crystal, symmetry, system, method, result, observed
gold phosphide (Au₂P₃), C2/m, uniaxially strained by -0.8% along [010], PBEsol, lattice parameter along the a axis 5.856 angstrom; length of lattice vector b 14.42 angstrom; c lattice constant 4.701 angstrom; density ρ 8.633 g/cc; mean nearest-neighbour (NN) spacing 2.260 angstrom; smallest first-neighbour distance of gold 2.337 angstrom, "Au2P3 (C2/m): a = 5.863, b = 14.439, c = 4.674 Å (X-ray diffraction, on the paper's own axes)"
Ca₂SeSO₆, Pmn2₁, (001)-plane biaxial strain: +3.6%, HSE06@PBE, computed energy band gap 5.79 eV, -
rock-salt CaTe, Fm3̄m, -, revPBE, volume 33.7 A^3/atom, volume = 31.93 Å³/atom (diffraction)
barium strontium niobium oxide (BaSrNb₂O₆), P4/mmm, -, SevenNet-l3i5 (machine-learned potential), C44 53.09 GPa, -
Ga₄AlP₃As₂, Cm, -, PBEsol, formation energy from the elements -0.39 eV atom⁻¹, -
hafnium tantalum oxide (HfTa₂O₆), P3̄m1, -, PBEsol, density ρ 11.52 g/cc; mean nearest-neighbour (NN) spacing 2.125 angstrom; lattice parameter along the a axis 3.590 angstrom; c lattice constant 8.217 angstrom; mean distance between the tantalum site and the 8 closest atoms 2.145 angstrom, -
lanthanum yttrium aluminum oxide (LaYAl₂O₆), P4/mmm, -, WC, computed energy band gap 3.08 eV, -
La₂GeSiO₇, Cm, -, PBEsol, volume 15.1 A^3/atom, -